First-principles data

GaAlNP (R3m); PBE; second-order elastic constant C44 52.62 GPa
ordered In0.5Ga0.5S0.5Se0.5 (R3m, No. 160); PET-MAD-S 1.6+D3(BJ) (machine-learned potential); second-order elastic constant C44 11.23 GPa
3R-MoSe2 (R3m); PET-MAD-S 1.6+D3(BJ) (machine-learned potential); second-order elastic constant C44 16.01 GPa
BiSbSTe2 (R3m, No. 160); MACE-MPA-0+D3(BJ) (machine-learned potential); second-order elastic constant C44 24.93 GPa; ν (Hill average) 0.309
CoFeCaAs2 (I-4m2, No. 119); MACE-MPA-0 (machine-learned potential) (remark: doubtful: it relaxed to a cell whose proportions differ from the given one's by over 8%); second-order elastic constant C44 42.01 GPa; ν (Hill average) 0.258; isotropic aggregate V_P 4.739 km/s; speed of sound (shear waves, polycrystal) 2.706 km/s; θ_D from elastic constants 353.5 K
WHfC (P3m1, No. 156); PET-OMat-S (machine-learned potential); second-order elastic constant C44 92.23 GPa; ν (Hill average) 0.291; isotropic aggregate V_P 4.963 km/s; speed of sound (shear waves, polycrystal) 2.693 km/s; θ_D from elastic constants 370.0 K
ordered FeSn0.125Ge0.125Si0.75 (R3, No. 146); PET-OMat-S (machine-learned potential); second-order elastic constant C44 105.3 GPa; highest Γ-point phonon frequency of the simulation cell 432.8 cm^-1; ΔE_mix vs. R3 Fe4GeSi3 and R3 Fe4SnSi3 6.841 meV/atom
chalcopyrite GaAgTe2; r2SCAN; second-order elastic constant C44 24.75 GPa; ν (Hill average) 0.328; isotropic aggregate V_P 3.472 km/s; speed of sound (shear waves, polycrystal) 1.759 km/s; θ_D from elastic constants 187.5 K [experiment: longitudinal speed of sound 2.99 km/s, Debye temperature 212 K (chalcopyrite)]
ScBS3 (I-4m2, No. 119); MACE-MPA-0 (machine-learned potential); second-order elastic constant C44 27.84 GPa
ordered Mg1.5Zn0.5GeO4 (P-3m1, No. 164); rigid-ion Morse (force field); second-order elastic constant C44 52.83 GPa; highest Γ-point phonon frequency of the simulation cell 880.0 cm^-1; ν (Hill average) 0.348; isotropic aggregate V_P 6.006 km/s; speed of sound (shear waves, polycrystal) 2.898 km/s; θ_D from elastic constants 432.3 K
PbAs2O6 (P-31m, No. 162); MACE-MPA-0 (machine-learned potential); second-order elastic constant C44 39.18 GPa; ν (Hill average) 0.284; isotropic aggregate V_P 5.268 km/s; speed of sound (shear waves, polycrystal) 2.894 km/s; θ_D from elastic constants 405.1 K
Mg4AsCl5 (P-62m, No. 189); PBEsol; second-order elastic constant C44 15.82 GPa; ν (Hill average) 0.355
Zn6SeTe5 (P3m1, No. 156); MACE-MPA-0+D3(BJ) (machine-learned potential); second-order elastic constant C44 15.89 GPa; ν (Hill average) 0.332
Y4SbAsS3 (P-6m2, No. 187); r2SCAN (remark: doubtful: differences from other cells or methods may come from unequal k-meshes, smearings or other settings); second-order elastic constant C44 35.34 GPa; ν (Hill average) 0.274; isotropic aggregate V_P 5.019 km/s; speed of sound (shear waves, polycrystal) 2.801 km/s; θ_D from elastic constants 312.3 K
MnLiS2 (R-3m, No. 166); MACE-MPA-0 (machine-learned potential) (remark: not the ground state); second-order elastic constant C44 26.24 GPa; ν (Hill average) 0.213; isotropic aggregate V_P 4.856 km/s; speed of sound (shear waves, polycrystal) 2.931 km/s; θ_D from elastic constants 383.2 K
MoZr3C4 (R-3m, No. 166); PET-OMat-S (machine-learned potential); second-order elastic constant C44 180.4 GPa; ν (Hill average) 0.222